monoclinic Sr4Ni2AgAuAl8 [Cm]
functional: DFT (r2SCAN)
ΔHf: -0.44 eV per atom

InHBr [C2/m], (001) surface, 13.4 Å film
functional: optB88-vdW
ionization potential (IP): 5.37 eV

cubic HfPdAgAl [F-43m], (110) facet, 13.6 Å slab
functional: PET-OMAD-S (machine-learned potential)
surface energy: 1.45 J/m^2

orthorhombic ordered Ta0.5Nb0.5CuAl [Amm2], Va_Nb⁰ center, pure-element reservoirs, 36-atom supercell
functional: DFT-PBEsol
energy of formation: 3.19 eV

Sc2Mo2C3 [C2/m], (001) surface, 10.3 Å film
functional: DFT-PBEsol
E_vac − EF: 4.02 eV

monoclinic ordered Mg1.5Hg0.5OS [C2]
functional: DFT (r2SCAN)
mean separation ⟨d⟩ between mercury and its 4 closest neighbors: 2.446 angstrom
mean separation ⟨d⟩ between magnesium and its 4 closest neighbors: 2.216 angstrom

orthorhombic Mg2AgGa8 [Cmmm], Al_Ga center (site 3 of 3), 1 of 24 replaced
functional: SOGGA
electronic DOS in a window of about ±0.4 eV centered on the Fermi energy: 0.357 states/eV per atom

monoclinic Ti2TaW2Mo4 [C2/m], (100) facet, 12.7 Å slab
functional: DFT (r2SCAN)
average nearest-neighbor distance: 2.649 angstrom
film thickness measured between the outermost atomic centers: 11.72 angstrom
separation of the closest pair of atoms: 2.498 angstrom

Ni2Cu13 [P-1]
functional: DFT (r2SCAN)
V/N: 11.3 Å³ per atom

monoclinic Zr2NiCu [P2_1/m]
functional: BLYP
remark: doubtful: it includes the strain energy of another functional's geometry
ΔHf: -0.33 eV per atom

tetragonal Ag3AsS4 [I-42m]
functional: r2SCAN+D3(BJ)-ATM
electron effective mass m*: 0.15 mₑ

rhombohedral Ag2MoBr6 [R-3], 2D sheet, thickness 1 layer
functional: DFT (r2SCAN)
remark: doubtful: it includes the strain energy of another functional's geometry
ΔHf: -0.69 eV per atom

antiperovskite La3InN
functional: PET-OMat-S (machine-learned potential)
V/N: 27.2 Å³ per atom
measured: volume 26.96 Å³/atom (diffraction)

monoclinic ordered Zn0.625Hg0.375Se0.5Te0.5 [Cm]
functional: PBEsol+D3(BJ)
remark: doubtful: it includes the strain energy of another functional's geometry
ΔHf: -0.18 eV per atom

tetragonal HgInCl [I4/mmm], Pb_In center, 1 of 10 replaced
functional: DFT (LDA)
remark: doubtful: it includes the strain energy of another functional's geometry
ΔE_sub: 0.30 eV

tetragonal FeIn2S4 [I-42m], (101) facet, 9.9 Å slab
functional: DFT-PBEsol
electronic DOS in a window of about ±0.2 eV centered on the Fermi energy: 0.348 states/eV per atom
spin polarization around the Fermi energy: -99.93 %
maximum site-projected spin moment: 3.042 μ_B

rhombohedral Zr3O [R-3c], Sn_Zr center, 1 of 24 replaced
functional: DFT-PBEsol
electronic DOS in a window of about ±0.4 eV centered on the Fermi energy: 0.641 states/eV per atom

hexagonal ordered LaNiSb0.5P0.5 [P-6m2], Au_Ni center (next to 3 Sb), 1 of 8 replaced
functional: DFT-PBEsol
electronic DOS in a window of about ±0.4 eV centered on the Fermi energy: 0.614 states/eV per atom

monoclinic ordered Hf0.5Zr0.5S1.5Se0.5 [C2/m], 2D sheet, thickness 1 layer
functional: DFT (LDA)
ionization potential (IP): 6.21 eV

tetragonal VPt2Pd [P4/mmm], N_i⁰ center, pure-element reservoirs, 32-atom supercell
functional: r2SCAN+rVV10
energy of formation: 1.67 eV

hexagonal ordered Li3As0.5Sb0.5 [P-6m2], (11-20) facet, 4.5 Å slab
functional: BLYP
ionization potential (IP): 2.83 eV

orthorhombic TaRhNi2 [Amm2]
functional: DFT (r2SCAN)
a: 4.243 angstrom
unit-cell parameter b: 5.352 angstrom
c-axis lattice parameter: 9.078 angstrom

MgPtAgGa [F-43m], (110) surface, 11.1 Å film
functional: DFT-PBEsol
theoretical VBM–CBM gap: 0.00 eV

MnNiCu2 [I4/mmm]
functional: hybrid DFT (HSE06)
net spin moment: 1.21 Bohr magnetons per atom